Simulation summary

PtCoOSe (space group R3m)
functional: PBE
mean atomic volume: 14 Å3/atom

Hf3SiO8 (space group R-3)
functional: MACE-MPA-0 (machine-learned potential)
remark: doubtful
mean atomic volume: 10 Å3/atom

CoCuAl2 (space group P4/mmm)
functional: PBEsol
mean atomic volume: 12 Å3/atom

Ag3AuHg4Te4I4 (space group Pm)
functional: PET-OMAD-S (machine-learned potential)
mean atomic volume: 33 Å3/atom

Co2Ni3Si10 (space group Immm)
functional: PBEsol
mean atomic volume: 13 Å3/atom

B1 lead monosulfide
functional: PET-OMat-S (machine-learned potential)
mean atomic volume: 27 Å3/atom
expt.: volume = 25.86 Å³/atom (120 K, diffraction)

Cd5S4Se (space group Imm2)
functional: Stillinger-Weber (force field)
mean atomic volume: 25 Å3/atom

ScBS2O (space group Cc)
functional: MACE-MPA-0 (machine-learned potential)
mean atomic volume: 15 Å3/atom

Y3Sc3FeSb2 (space group Amm2)
functional: LDA
mean atomic volume: 23 Å3/atom

In2GaAlAs4 (space group Cm)
functional: PBE
mean atomic volume: 27 Å3/atom

ferroelectric orthorhombic zirconium(IV) oxide
functional: SevenNet-l3i5 (machine-learned potential)
mean atomic volume: 12 Å3/atom
expt.: volume = 11.28 Å³/atom (diffraction)

HfTiMo2S4Te4 (space group P3m1)
functional: PBE+D3(BJ)
mean atomic volume: 22 Å3/atom

FeRu (space group Fd-3m)
functional: PET-OMat-S (machine-learned potential)
remark: not the ground state
mean atomic volume: 13 Å3/atom

zincblende cadmium(II) selenide
functional: PBEsol
mean atomic volume: 28 Å3/atom
expt.: CdSe (P63mc): volume = 28.05 Å³/atom (diffraction)

GeSiC (space group Imm2)
functional: PBEsol
mean atomic volume: 14 Å3/atom

silver thioaluminate (space group P3m1)
functional: PET-MAD-S 1.6 (machine-learned potential)
mean atomic volume: 18 Å3/atom
expt.: volume = 18.14 Å³/atom (diffraction)